Simulation summary

alpha-nitrate of potash was studied in PBE+D3, where its E_form equals -1.08 eV atom⁻¹. As measured, it has a formation enthalpy of -117.76 kcal/mol (niter, 298 K).
rutile osmium(IV) oxide was studied in SCAN, where its E_form equals -1.01 eV atom⁻¹. When it is measured, the formation enthalpy is -70.4 kcal/mol (298 K).
Within RPBE, BN (F-43m) (remark: of the electrons alone, at long wavelengths) is found to have a refractive index of 2.15 and an optical birefringence of 0.000. Experimentally, it has a refractive index of 2.11 (cubic, at 500 nm, 298 K). Experimentally, BN (hexagonal layered (hBN), P63/mmc) has a size of the birefringence of 0.9 (single crystal, at 250 nm, optically negative, imaging spectroscopic ellipsometry).
Within r2SCAN meta-GGA, rock-salt CaSe (Fm-3m) is found to have an a of 5.935 angstrom. In experiments on CaSe (Fm-3m), a = 5.91 Å (rocksalt).
rock salt hafnium(III) nitride was studied in r²SCANh, where its elastic stiffness constant C33 equals 625 GPa, its elastic stiffness constant C44 equals 130 GPa and its elastic stiffness constant C66 equals 130 GPa. When it is measured, the C44 is 150 GPa (rock salt).
Within GGA-PBEsol, strontium gallium sulfide (SrGa2S4) (#70) is found to have a static k value of 9.4. When it is measured, the static permittivity is 14 (orthorhombic).
Fe2 O4 Yb1 (#166) was studied in BLYP, where its longitudinal elastic wave velocity equals 5.55 km s⁻¹, its transverse speed of sound equals 2.76 km s⁻¹ and its Debye temperature equals 392 K.
M'-YTaO4 (P2/c) was studied in B3LYP, where its calculated direct band gap equals 6.39 eV. As measured, YTaO4 (C2/c) has an optical gap of 5.0 eV (single crystal, absorption edge from Tauc plots of polarized transmittance).